{"formula": "VAu5", "sg": "Amm2", "xc": "PBEsol+DMFT", "calculated band gap [eV]": 0.00}
{"formula": "AlCr3", "sg": "Pm-3n, no. 223", "xc": "DFT-r2SCAN", "calculated band gap [eV]": 0.00}
{"formula": "B2NbW", "sg": "Pmc21, no. 26", "xc": "DFT-r2SCAN", "calculated band gap [eV]": 0.00}
{"formula": "Pt3S8Zr", "sg": "P-3m1, no. 164", "xc": "DFT-HSE06", "calculated band gap [eV]": 0.76}
{"formula": "BaCu3O6Sr2", "sg": "C2/m, no. 12", "xc": "DFT-HSE06", "calculated band gap [eV]": 0.00}
{"formula": "LiMgO4V", "sg": "Cmcm, no. 63", "case": "under an applied pressure of 5 GPa", "xc": "PBEsol+U", "calculated band gap [eV]": 3.49, "expt.": "LiMgO4V (Cmcm) at ambient pressure: band gap = 3.43 eV (powder, UV-Vis diffuse reflectance)"}
{"formula": "Ge2Pb2SSeTe2", "sg": "Pm, no. 6", "xc": "DD-RSH-CAM+SOC", "remark": "doubtful: the cells may differ in a second way, such as a distortion that only some of them made, so their differences needn't come from the stated change", "calculated band gap [eV]": 0.88}
{"formula": "CdSe2Zn", "sg": "P-4m2, no. 115", "case": "under biaxial strain of +2% in the (001) plane, other dimensions fixed", "xc": "DFT-r2SCAN", "calculated band gap [eV]": 1.20, "expt.": "unstrained CdSe2Zn (alloy, F-43m): band gap = 2.1 eV (experimental value quoted from Adachi's 2009 compilation)"}
{"formula": "Fr2RbH3", "sg": "I4/mmm", "case": "-2% biaxial strain in the (100) plane", "xc": "revTPSS", "calculated band gap [eV]": 2.56}
{"formula": "Ti3Mo", "sg": "Immm", "xc": "DFT-HSE06", "calculated band gap [eV]": 0.00}
{"formula": "FrGaS2", "sg": "C2/c, no. 15", "xc": "r2SCAN+rVV10", "calculated band gap [eV]": 3.55}
{"formula": "C2GaTi3", "sg": "P63/mmc, no. 194", "xc": "WC", "calculated band gap [eV]": 0.00}
{"formula": "O6Sr3V2", "sg": "I4/mmm, no. 139", "xc": "DFT-r2SCAN", "calculated band gap [eV]": 0.00}
{"formula": "Pt2Te2SeS", "sg": "Pm", "xc": "DFT-HSE06", "calculated band gap [eV]": 0.00}
{"formula": "CuGaO2", "sg": "C2/m, no. 12", "xc": "DFT-HSE06", "calculated band gap [eV]": 2.42, "expt.": "CuGaO2 (phase not stated): optical gap = 3.6 eV (direct absorption edge, at F and L points)"}
{"formula": "Al2NP", "sg": "P3m1, no. 156", "case": "under an applied pressure of 5 GPa", "xc": "DFT-HSE06", "calculated band gap [eV]": 0.34}
{"formula": "Al3AsInP3", "sg": "R3m, no. 160", "xc": "DFT-HSE06", "calculated band gap [eV]": 1.89}
{"formula": "As3Ga2In4Sb3", "sg": "P3m1, no. 156", "xc": "HSEsol", "calculated band gap [eV]": 0.00}
{"formula": "CsCaBr2Cl", "sg": "Cmmm", "xc": "DFT-PBEsol", "calculated band gap [eV]": 4.67}
{"formula": "AuSnSr", "sg": "P4/nmm, no. 129", "case": "lattice fixed to that of SrRhSn", "xc": "DFT-HSE06", "calculated band gap [eV]": 0.00}
{"formula": "Ag3Au3TaNbS8", "sg": "C222", "xc": "DFT-HSE06", "calculated band gap [eV]": 1.93}
{"formula": "Mg3CdO4", "sg": "Pmm2", "xc": "DD-RSH-CAM", "calculated band gap [eV]": 4.03}
{"formula": "InPt2Ti", "sg": "Fm-3m, no. 225", "case": "lattice fixed to that of TiNi2In", "xc": "r2SCAN+rVV10", "calculated band gap [eV]": 0.00}
{"formula": "Hg3MoN4", "sg": "Pmn21, no. 31", "xc": "HISS", "calculated band gap [eV]": 1.73}